Task: estimate the rev-vdW-DF2 result for ZrNBr (Pmmn).
Answer: density 4.74 g/cm³ and energy above competing phases 44 meV/atom

Q: What does r2SCAN+U give for PbNiTeO6 (P312)?
A: The volume is 13 Å³/atom.

Task: estimate the HSE06 defect energies in mass-action equilibrium result for GaSe, doped with 10^16.6 cm⁻³ Cd, grown at 700 °C with anion share 0.9.
Answer: log10 of the holes per cm³ 15.55 and log10 of the compensating charge per cm³ 13.77

Task: estimate the r2SCAN result for yavapaiite-type BaMoO₈P₂.
Answer: volume 14 Å³/atom
In the lab, it shows a volume of 14.06 Å³/atom (diffraction).

Q: What does HSE06 give for Ruddlesden-Popper O₄Sr₂Ti (No. 139)?
A: The computed least direct gap is 3.71 eV.

Q: What does r2SCAN+rVV10 give for the (010) surface plane of lead hafnium oxide PbHfO₄ (No. 13)?
A: The ionization energy is 7.3 eV.

Task: estimate the HSE06 result for the rubidium lead oxide Rb₄PbO₄ (No. 2).
Answer: computed band gap 3.1 eV

Q: What does HSE (33% exact exchange) defect and phase energies in mass action give for (GaP)_(1−x)(GaAs)_x with x = 10% (Be doping 10^19.6 cm⁻³, Te co-doping 10^19.5 cm⁻³, growth temp. 1000 °C, anion share 0.45)?
A: The log10 of the solubility per cm³ is 19.91 and the supersaturation is -0.214 eV.

Task: estimate the r2SCAN+D4 result for the (001) surface plane of lithium copper telluride LiCuTe (No. 129).
Answer: ionization energy 3.8 eV

Q: What does optB86b-vdW give for the niobium selenide Nb₂Se (No. 129)?
A: The volume is 19 Å³/atom.
Measurements on Nb2Se (C2/m) find a volume of 18.51 Å³/atom (diffraction).

Q: What does r2SCAN give for the calcium lanthanum tin oxide Ca₂La₂SnO₇ (No. 4)?
A: The net moment is 0.0 μB/atom.

Q: What does PBEsol give for Al₄AsSb₃ on +0.8%-strained GaIn₃As₄ (cation first)?
A: The size of the barrier's strain is 0.152 %.